Calculated properties

Calculations on MoNb2O6 (C2/m) with r2SCAN+U yield a mean Bader effective charge Q_B of Nb of 2.65 e, a mean Bader effective charge Q_B of Mo of 2.05 e and a mean Bader effective charge Q_B of O of -1.22 e.
With DFT-r2SCAN, we obtain for Cu2O(SeO3) (P213) a shear modulus of 26.6 GPa, a Young modulus of 70.5 GPa, a Poisson ratio of 0.32, a ρ of 5.04 g cm⁻³, an inverse volume compressibility of 67.1 GPa and an A_U of 0.04. In experiments on Cu2O(SeO3) (P213), the bulk modulus is 74.8 GPa (cubic, quoted from earlier high-pressure experiment).
With DFT-r2SCAN, we obtain for FeNbZr (Amm2) an electron occupation of the 4d subshell per zirconium atom of 3.0, an E_F-referenced center of mass of the occupied Zr 4d partial DOS of -1.66 eV, an electron occupation of the 4d subshell per niobium atom of 4.4, an E_F-referenced center of mass of the occupied Nb 4d partial DOS of -1.91 eV, an electron occupation of the 3d subshell per iron atom of 6.7 and an E_F-referenced center of mass of the occupied Fe 3d partial DOS of -2.43 eV.
Calculations on the 119Sn Mössbauer spectrum of Bi2Sn2InPt7 (I4/mmm) with DFT-r2SCAN yield a Sn isomer shift δ (vs. CaSnO3 or SnO2) of 1.91 mm/s, an electric quadrupole splitting at the tin nucleus of 1.58 mm/s, an electric field gradient V_zz at Sn of -19.1 ×10²¹ V/m² and a (V_xx − V_yy)/V_zz at the Sn site of 0.00.
With r2SCAN+U, we obtain for Co4Li3O8 (R-3m) a magnetization M of 0.00 μB/atom.
With r2SCAN+rVV10, we obtain for Rh2TeSCl2 (Cm) a theoretical bandgap of 0.92 eV.
With r2SCAN+rVV10, we obtain for PtRb2H2 (I4/mmm) an electron occupation of the 4p subshell per rubidium atom of 6.0, a centroid of the occupied Rb 4p PDOS (E_VBM = 0) of -10.58 eV, an electron occupation of the 5d subshell per platinum atom of 9.5, a centroid of the occupied Pt 5d PDOS (E_VBM = 0) of -0.31 eV, an electron occupation of the 1s subshell per hydrogen atom of 1.4 and a centroid of the occupied H 1s PDOS (E_VBM = 0) of -2.51 eV.
With DFT-r2SCAN, we obtain for PdRhSb (P4/nmm) a mean Bader effective charge Q_B of Rh of -0.37 e, a mean Bader effective charge Q_B of Pd of -0.19 e and a mean Bader effective charge Q_B of Sb of 0.57 e.
With DFT-r2SCAN, we obtain for Sn2Ag7Mg2 (C2/m) a heat of formation of -0.02 eV/atom.
With r2SCAN+rVV10, we obtain for NH4V3O8 (P21/m) a mean Bader atomic volume of nitrogen of 14.9 Å³, a mean Bader atomic volume of hydrogen of 2.7 Å³, a mean Bader atomic volume of vanadium of 6.7 Å³ and a mean Bader atomic volume of oxygen of 14.4 Å³.
Calculations on BaAg2Al (P63/mmc) with DFT-r2SCAN yield a volume of 26.9 Å3/atom.
With DFT-r2SCAN, we obtain for InPt6Co (P4/mmm) a magnitude of the Co spin magnetic moment with spin-orbit coupling of 2.38 Bohr magnetons and a spin contribution to the total magnetic moment with SOC of 3.62 μB per formula unit.